{"compound": "K2PtP2", "space_group": "Cmcm", "method": "r2SCAN meta-GGA", "bulk modulus B0 [GPa]": 25}
{"compound": "Be2 Ni1", "space_group": "Pnma", "method": "r2SCAN meta-GGA", "volumetric mass density [g/cm³]": 5.03, "energy relative to competing phases [meV atom⁻¹]": 2, "cohesive energy Ec [eV atom⁻¹]": 4.44, "Fermi-level density of states [per eV per atom]": 0.28}
{"compound": "Ba2MgGe2O7", "space_group": "P-421m", "method": "r2SCANh", "computed smallest direct band-gap energy Eg,dir [eV]": 5.45, "volumetric mass density [g/cm³]": 4.75, "energy relative to competing phases [meV atom⁻¹]": -17}
{"compound": "Cl5 Cs3 Zn1", "space_group": "I4/mcm", "lab value": "volume = 34.39 Å³/atom (292 K, diffraction)", "method": "r2SCAN meta-GGA", "volume [Å³/atom]": 34.6}
{"compound": "Al1 Co1 Sb2 Se6", "space_group": "Pmc21", "method": "r2SCAN+rVV10", "E_f [eV atom⁻¹]": -0.46}
{"compound": "Cr2 O8 Pb1 Rb2", "space_group": "R-3m", "method": "r2SCAN+rVV10", "volume [Å³/atom]": 15.7}
{"compound": "Al1 Co1 F6", "space_group": "Fm-3m", "method": "DFT (PBE)", "maximum local magnetic moment [Bohr magnetons]": 3.00, "μ_0M_s [T]": 0.00, "energy gain of the FM state over the most stable alternative spin configuration [meV per magnetic atom]": -11}
{"compound": "Fe4NiP", "space_group": "Cmcm", "method": "r2SCAN meta-GGA", "volume [Å³/atom]": 11.7}
{"compound": "Bi1 N3 Th3", "space_group": "P63mc", "method": "DFT (PBE)", "volume [Å³/atom]": 21.2}
{"compound": "spinel CoFe2O4", "space_group": "Fd-3m", "lab value": "formation enthalpy = -1087.4 kJ/mol (298 K)", "method": "r2SCAN+rVV10", "E_f [eV atom⁻¹]": -1.55}
{"compound": "Cd2 Th1 Zr5", "space_group": "P4/mmm", "method": "r2SCAN+rVV10", "computed bandgap energy [eV]": 0.00}
{"compound": "Ni1 Si2 Y2 Zn1", "space_group": "Pmm2", "method": "r2SCAN meta-GGA", "E_f [eV atom⁻¹]": -0.78}